DyBiBr6 [C2] | r2SCAN+rVV10 | electron effective mass: 2.20 mₑ
CsAg3Ca4F12 [Im-3] | r2SCAN shifted to the HSE06 gap | refractive index n (λ → ∞): 1.54 | high-frequency dielectric constant ε_∞: 2.37 | refractive index at a wavelength of 589 nm: 1.55 | Abbe value: 68 | direct-transition absorption onset at α = 1 × 10⁴ cm⁻¹: 5.49 eV | calculated energy difference ΔE (absorption onset minus band gap): 1.01 eV
intermetallic Pr₂MgNi₂ [P4/mbm] | DFT (r2SCAN) | absorptive part of the interband relative permittivity at 3 eV: 11 | absorptive part of the interband relative permittivity at 5 eV: 4.8
AgTlSeCl₆ [P312] | hybrid DFT (HSE06) | calculated smallest direct gap: 2.87 eV | bandgap calculated with spin–orbit coupling (SOC): 2.45 eV | calculated direct band gap with SOC: 2.72 eV
V₃S₄ (vanadium sulfide) [C2/m] | hybrid DFT (HSE06) | largest principal hole effective mass: 1.1 mₑ | DOS effective mass m*_DOS (holes): 0.58 mₑ | effective density of states in the valence band at 300 K: 1.1e+19 cm⁻³
La4PdSn [P21/m] | DFT (r2SCAN) | D(E_F) with spin-orbit interaction: 1.04 per eV per atom
Ni₂YAsN [Cmcm] | DFT (r2SCAN) | hyperbolic spectral bandwidth Δ(ħω): 0.00 eV | average interband ε₂ between 800 and 2500 nm: 24
TlS₂AtO₈ [C2/m] | hybrid DFT (HSE06) | calculated smallest direct gap: 3.98 eV | bandgap calculated with spin–orbit coupling (SOC): 3.86 eV | calculated direct band gap with SOC: 3.89 eV
SrGa₂P₂ (strontium gallium phosphide) [P2₁/c] | DFT (r2SCAN) | effective electron mass in the c direction: 0.25 mₑ | electron effective mass along b: 0.91 mₑ | effective mass of electrons normal to the (100) plane: 0.94 mₑ
intermetallic ScCoAl₂ [Cmcm] | DFT (r2SCAN) | absorptive part of the interband relative permittivity at 0.5 eV: 53 | absorptive part of the interband relative permittivity at 0.75 eV: 36 | absorptive part of the interband relative permittivity at 1 eV: 27 | absorptive part of the interband relative permittivity at 1.25 eV: 24 | absorptive part of the interband relative permittivity at 1.5 eV: 22 | absorptive part of the interband relative permittivity at 2 eV: 20
C₁₃H₁₁NO₃S [P1̄] | r2SCAN+rVV10 | CB effective mass m_e* at 3° from the a* direction: 3.3 mₑ | electron m* at 4° relative to [011]: 6.4 mₑ | electron m* at 3° relative to [011̄]: 31 mₑ
CaNb₂O₆ (calcium niobium oxide) [Pbam] | DFT (r2SCAN) | heat of formation: -3.07 eV/atom; vs experiment: CaNb2O6 (Pbcn): formation enthalpy -2664 kJ/mol (powder, 298.15 K)
intermetallic Ca₂Sn₃ [Cmce] | DFT (r2SCAN) | tin 5s occupation number per atom: 1.6 | barycentre of the filled part of the Sn 5s band referenced to the Fermi energy: -7.20 eV | tin 5p occupation number per atom: 3.2 | barycentre of the filled part of the Sn 5p band referenced to the Fermi energy: -2.53 eV
intermetallic Sr₅In₆ [P6̄m2] | DFT (r2SCAN) | absorptive part of the interband relative permittivity at 3 eV: 9.8 | absorptive part of the interband relative permittivity at 5 eV: 4.1
GaPb₄Sb₃O₁₃ [R3m] | DFT (r2SCAN) | distance between the nearest antimony and oxygen atoms: 1.95 angstrom | distance between the nearest gallium and oxygen atoms: 2.00 angstrom | distance between the nearest lead and oxygen atoms: 2.27 angstrom
Fr₂TlInCl₆ (francium thallium indium chloride) [Fm3̄m] | r2SCAN+rVV10 | highest-frequency Cl NQR line: 11.5 MHz
Sb₂S₃ [P1̄] | r2SCAN+rVV10 | ⟨V_Bader⟩(Sb): 25.0 Å^3 | ⟨V_Bader⟩(S): 30.0 Å^3
YScN₂ (yttrium scandium nitride) [R3̄m] | DFT (r2SCAN) | electron effective mass: 0.24 mₑ
InAs₃O₉ [Cc] | DFT (r2SCAN) | energy separation between the two highest valence bands: 0.04 eV
TlIn₂PaSe₄ (thallium indium protactinium selenide) [P2/m] | r2SCAN+rVV10 | mean atomic volume: 28.8 Å3/atom
K₂Na₃OsO₆ (potassium sodium osmium oxide) [C2/m] | r2SCAN shifted to the HSE06 gap | refractive index n (λ → ∞): 2.16 | high-frequency dielectric constant ε_∞: 4.65 | refractive index at a wavelength of 589 nm: 1.98 | long-wavelength Δn: 0.195 | double refraction for 589 nm light: 0.604 | direct-transition absorption onset at α = 1 × 10⁴ cm⁻¹: 1.51 eV
C₂₆H₂₂N₄O₁₀Zn₂ [P1̄] | r2SCAN+rVV10 | DOS effective mass m*_DOS (holes): 8.1 mₑ | effective density of states in the valence band at 300 K: 5.8e+20 cm⁻³ | energy separation between the two highest valence bands: 0.22 eV
intermetallic CsGa₇ [R3̄m] | DFT (r2SCAN) | unscreened plasma frequency: 2.55 eV | root-mean-square Fermi velocity: 5.30 ×10⁵ m/s | resistivity–mean free path product (ρλ): 49.6 ×10⁻¹⁶ Ω m² | smallest principal plasma frequency: 0.96 eV | maximum Drude plasma frequency: 3.04 eV | ρλ product along the best axis: 35.9 ×10⁻¹⁶ Ω m²
intermetallic Ta₃Nb₂Au₂ [P1̄] | DFT (r2SCAN) | calculated band gap E_g: 0.00 eV
intermetallic BaPt₂InSn [P4/nmm] | DFT (r2SCAN) | mean atomic volume: 24.4 Å3/atom
intermetallic SrPdAgZn [R3m] | DFT (r2SCAN) | optical dielectric constant (real part, 633 nm): -8.0 | imaginary permittivity ε″ at 633 nm: 4.5
intermetallic Mg₄NiPd₃ [R3̄m] | DFT (r2SCAN) | absorption cross section per particle volume (C_abs/V) for a small sphere immersed in water, 400 to 700 nm: 27 μm²/μm³ | absorption cross section per particle volume (C_abs/V) for a small sphere immersed in water, 700 to 1350 nm: 4.5 μm²/μm³
intermetallic SrCaNi₃ [P3m1] | r2SCAN+rVV10 | absorptive part of the interband relative permittivity at 0.5 eV: 76 | absorptive part of the interband relative permittivity at 0.75 eV: 37 | absorptive part of the interband relative permittivity at 1 eV: 32 | absorptive part of the interband relative permittivity at 1.25 eV: 19 | absorptive part of the interband relative permittivity at 1.5 eV: 14 | absorptive part of the interband relative permittivity at 2 eV: 8.5
intermetallic Sc₂Co₂In [Cmmm] | DFT (r2SCAN) | nearest-neighbour Co–Co distance: 2.32 angstrom | distance between the nearest scandium and cobalt atoms: 2.65 angstrom | distance between the nearest cobalt and indium atoms: 2.80 angstrom
intermetallic LaTaSn [P4/nmm] | DFT (r2SCAN) | average interband ε₂ between 800 and 2500 nm: 17
NaAg₂UCl₈ (sodium silver uranium chloride) [P1̄] | r2SCAN+U | net spin moment: 0.08 Bohr magnetons per atom
PbCdIn₂Br₆ (lead cadmium indium bromide) [P4mm] | r2SCAN+rVV10 shifted to the HSE06 gap | refractive index n (λ → ∞): 2.11 | high-frequency dielectric constant ε_∞: 4.45 | refractive index at a wavelength of 589 nm: 2.23 | long-wavelength Δn: 0.008 | double refraction for 589 nm light: 0.002 | Abbe value: 12